First-principles data

WC predicts that bcc magnesium has an average DOS within approximately ±0.2 eV of the Fermi level of 0.425 states/eV per atom and an average Fermi velocity of 11.29 10⁵ m/s.

optB86b-vdW gives YIn₂GaSb₄ (Pmm2) an average DOS within approximately ±0.2 eV of the Fermi level of 0.480 states/eV per atom.

rev-vdW-DF2 gives GeSn4C5 (R3m) an average DOS within approximately ±0.2 eV of the Fermi level of 0.198 states/eV per atom.

revPBE gives rocksalt hafnium nitride (Fm3̄m) an average DOS within approximately ±0.2 eV of the Fermi level of 0.299 states/eV per atom and an average Fermi velocity of 11.03 10⁵ m/s.

PBEsol gives SiAl₅ (C2/m) (remark: doubtful) an average DOS within approximately ±0.2 eV of the Fermi level of 0.380 states/eV per atom.

PBEsol predicts that HfTaNb2N4 (P2/m) (at 10 GPa) has an average DOS within approximately ±0.2 eV of the Fermi level of 0.369 states/eV per atom.

AM05 predicts that Fe (Fm-3m) has an average DOS within approximately ±0.2 eV of the Fermi level of 1.631 states/eV per atom, an average Fermi velocity of 3.776 10⁵ m/s, a spin polarization near the Fermi level of -6.76 %, a VRH shear modulus G of 191.1 GPa, an E_Hill of 477.4 GPa and a stiffness matrix element C11 of 469.6 GPa. When Fe (Im-3m) is measured, the Young's modulus is 212 GPa (polycrystal, 293 K, flexural resonance). When Fe (α bcc, Im-3m) is measured, the shear modulus is 82 GPa.

revPBE gives CoPt₃Cu₂ (P3m1) (-4.5% biaxial strain in the (11-20) plane, other dimensions held) an average DOS within approximately ±0.2 eV of the Fermi level of 0.678 states/eV per atom, a spin polarization near the Fermi level of -38.23 % and a maximum spin magnetic moment on a single atom of 1.764 Bohr magnetons.

PBEsol predicts that AgCu₂AuSn₂ (I4mm) has an average DOS within approximately ±0.2 eV of the Fermi level of 0.314 states/eV per atom.

AM05 gives TiNb₂CN₂ (P3m1) an average DOS within approximately ±0.2 eV of the Fermi level of 0.457 states/eV per atom.

WC predicts that TiNbCu₂ (Pmm2) (at 4 GPa) has an average DOS within approximately ±0.2 eV of the Fermi level of 0.707 states/eV per atom and an average Fermi velocity of 3.869 10⁵ m/s.

r2SCAN predicts that B2 YRh (Pm-3m) (remark: doubtful) has an average DOS within approximately ±0.2 eV of the Fermi level of 0.533 states/eV per atom and an average Fermi velocity of 5.193 10⁵ m/s.

PBEsol predicts that CSi₇ (R3m) has an average DOS within approximately ±0.2 eV of the Fermi level of 0.090 states/eV per atom.

r2SCAN gives a sheet of CuGaAsCl an average DOS within approximately ±0.2 eV of the Fermi level of 0.478 states/eV per atom.

LDA predicts that RuIrSe₄ (P2/m) has an average DOS within approximately ±0.2 eV of the Fermi level of 1.068 states/eV per atom.

rev-vdW-DF2 predicts that ordered CrSe₀.₅Te₀.₅ (P4mm) (+0.8% uniaxial strain along [100]) has an average DOS within approximately ±0.2 eV of the Fermi level of 0.774 states/eV per atom, an average Fermi velocity of 2.223 10⁵ m/s, a spin polarization near the Fermi level of 46.10 %, a maximum spin magnetic moment on a single atom of 0.391 Bohr magnetons, an energy relative to the unstrained structure of 0.109 meV/atom and a σ_uniaxial (tensile > 0) of 0.095 GPa.

LDA gives LiAg₇ (Fm3̄m) (remark: doubtful: the k-mesh, or the interpolation on it, may be too coarse) an average DOS within approximately ±0.2 eV of the Fermi level of 0.291 states/eV per atom.

PBEsol gives TaPt3 (Pmmn) an average DOS within approximately ±0.2 eV of the Fermi level of 0.554 states/eV per atom.

revTPSS predicts that Cu₂CoAl (P3m1) has an average DOS within approximately ±0.2 eV of the Fermi level of 0.684 states/eV per atom and an average Fermi velocity of 3.712 10⁵ m/s.

PBEsol predicts that LaScSn (I4/mmm) has an average DOS within approximately ±0.2 eV of the Fermi level of 1.498 states/eV per atom, a VRH shear modulus G of 21.38 GPa, an E_Hill of 57.26 GPa, a stiffness matrix element C11 of 86.02 GPa, a stiffness matrix element C12 of 48.35 GPa and a stiffness matrix element C13 of 37.06 GPa.

PBEsol gives tantalum nitride (TaN) (P6̄2m) (-0.75% biaxial strain in the (10-10) plane) an average DOS within approximately ±0.2 eV of the Fermi level of 0.095 states/eV per atom, an energy relative to the unstrained structure of 2.638 meV/atom and an average in-plane stress (σ_xx + σ_yy)/2 (tensile > 0) of -5.111 GPa.

PBE gives VMoSTe₃ (P3m1) (on the lattice of WMoSTe3) (remark: doubtful) an average DOS within approximately ±0.2 eV of the Fermi level of 0.152 states/eV per atom and a spin polarization near the Fermi level of -36.99 %.

r2SCAN predicts that GaAl2 (P-3m1) (+1.5% uniaxial strain along [0001]) has an average DOS within approximately ±0.2 eV of the Fermi level of 0.357 states/eV per atom, an average Fermi velocity of 15.01 10⁵ m/s, an energy relative to the unstrained structure of 1.607 meV/atom and a σ_uniaxial (tensile > 0) of 2.070 GPa.

LAK gives BiTiO3 (R3m) an average DOS within approximately ±0.2 eV of the Fermi level of 0.662 states/eV per atom.